DFT results

Ta2V3S8 in C2/m
functional: r²SCAN
shear modulus: 50 GPa
Young's modulus: 122 GPa

CdSiP2 in Pna21
functional: r²SCAN
volume: 21.2 Å³/atom

Li6TeS2 in I4/mmm
functional: HSE
calculated band gap: 3.10 eV

Ba32Y15IrO48F16 in Cm
functional: r²SCAN
formation energy: -3.41 eV/atom

hexagonal alpha-Al2S3
functional: r²SCAN+rVV10
formation energy: -1.25 eV/atom
observed: formation enthalpy -1.5 eV/atom (298 K, combustion microbomb calorimetry)

CsLiMg6(BF4)14 in P-3
functional: r²SCAN
density: 2.06 g/cm³
energy above competing phases: 8 meV/atom
cohesive energy: 5.17 eV/atom

ZnAlPS in R3m, Si_P
functional: r²SCAN, against HSE06's band edges
Si's acceptor level above the valence-band top: 1.11 eV
defect's deepest level, from the nearer band edge: 1.11 eV

V6RhAl in Pm-3
functional: r²SCAN
shear modulus: 92 GPa
Young's modulus: 239 GPa

KSbO3 in R-3
functional: PBE0
volume: 15.4 Å³/atom
observed: volume 15.11 Å³/atom (diffraction)

Pt4Ge in Cmmm, (131) surface plane
functional: r²SCAN
work function: 5.43 eV

PbBiCuO2S in P4/nmm
functional: rev-vdW-DF2
density: 8.52 g/cm³
energy above competing phases: 18 meV/atom

Sr2TiGeO6 in Fm-3m
functional: HSE
calculated least direct gap: 4.46 eV
density: 5.73 g/cm³

Cu23O12 in P-3m1
functional: r²SCAN+U+rVV10
volume: 12.8 Å³/atom

TiNb2C2 in C2/c
functional: r²SCAN
formation energy: -0.70 eV/atom

ordered Hf0.5Zr0.5O2 in P21
functional: HSE
calculated least direct gap: 5.84 eV
calculated band gap with spin-orbit coupling: 5.68 eV

HfFeAs in Pnma, (001) surface plane
functional: r²SCAN
surface energy: 1.71 J/m2